alpha-MgCl2 (R-3m), sheet, 4 layers by GW (G0W0 from r2SCAN) => computed E_g 8.95 eV [measured: bulk MgCl2 (R-3m): band gap = 7.5 eV (estimated from Cl K X-ray emission and absorption spectra)]
AsP3Se6 (Cm) by HSE06+D3 => computed E_g 1.03 eV
WRu₂Zn(110) surface (P4/mmm), d_slab = 4.3 Å by DFT-PBEsol => computed E_g 0.00 eV
Mg₃Zn₂In(110) surface (P4/mmm), d_slab = 4.6 Å by hybrid DFT (HSE06) => computed E_g 0.00 eV
Sc₂Sb(101) surface (P4/nmm), d_slab = 3.7 Å by HISS+SOC => computed E_g 0.00 eV
SrPdZnGe2 (I-4m2), (100) surface, 6.4 Å film by hybrid DFT (HSE06) => computed E_g 0.00 eV
barium trisulfide(100) surface (Aea2), d_slab = 10.3 Å by DFT (LDA) => computed E_g 0.97 eV [measured: BaS3 (P-421m): band gap = 2.6 eV (film, 295 K, optical transmission)]
CrMnAl₂(110) surface (P4mm), d_slab = 4.1 Å by HSEsol => computed E_g 0.00 eV
CaMgP₂Se₆ (R3), free-standing 2D crystal, 2 layers thick by MGGAC => computed E_g 3.05 eV
AgOF, thin (010)-oriented layer, thickness ≈ 10 Å, indices referred to the ordered cell, Au substituted for the outermost Ag by hybrid DFT (HSE06) => computed E_g 0.65 eV
MgH₂OCl₂(100) surface (Pnma), d_slab = 4.4 Å by N12-SX => computed E_g 6.07 eV
Ta2MoMn (P4/mmm), (110) surface, 4.4 Å film by DFT (r2SCAN) => computed E_g 0.00 eV
ScNbO4 (I41/a) by hybrid DFT (HSE06) => computed E_g 4.95 eV [measured: ScNbO4 (monoclinic wolframite-type, P2/c): band gap = 4.8 eV (powder, UV-vis diffuse reflectance)]
WSTe (R3m), free-standing 2D crystal, 4 layers thick by MGGAC => computed E_g 0.67 eV
BaMgAu(101) surface (P4/nmm), d_slab = 11.9 Å by DFT-PBEsol => computed E_g 0.00 eV
WFe₂Ni(100) surface (I4̄m2), d_slab = 7.2 Å by DFT (r2SCAN) => computed E_g 0.00 eV
La₂GeI₂ (P3̄m1) by HISS => computed E_g 0.77 eV
strontium pyrovanadate(110) surface (C2/m), d_slab = 5.9 Å by HISS+SOC => computed E_g 5.74 eV [measured: bulk Sr2V2O7 (P-1): band gap = 2.97 eV (powder, UV-visible absorption edge)]
Zr₂PdAl, thin (110)-oriented layer, thickness of about 11 Å, with substitution of the outermost Al by Ga by hybrid DFT (HSE06) => computed E_g 0.00 eV
BaLa₂Pt(112̄0) surface (R3̄m), d_slab = 6.3 Å by HISS => computed E_g 0.00 eV
gallium tantalate(100) surface (C2/m), d_slab = 12.0 Å by hybrid DFT (HSE06) => computed E_g 3.27 eV [measured: bulk GaTaO4 (P2/c): band gap = 4.61 eV (powder, diffuse reflectance)]
Rb₂Hg₂SnI₄ (I4/mmm) by hybrid DFT (HSE06) => computed E_g 0.42 eV
CdSnO3 (Pnma), (100) surface, 11.2 Å film by WC => computed E_g 0.90 eV [measured: bulk CdSnO3 (Pnma): band gap = 3.0 eV (powder)]
Mg₄ZrAg₅(110) surface (P4/mmm), d_slab = 6.8 Å by hybrid DFT (HSE06) => computed E_g 0.00 eV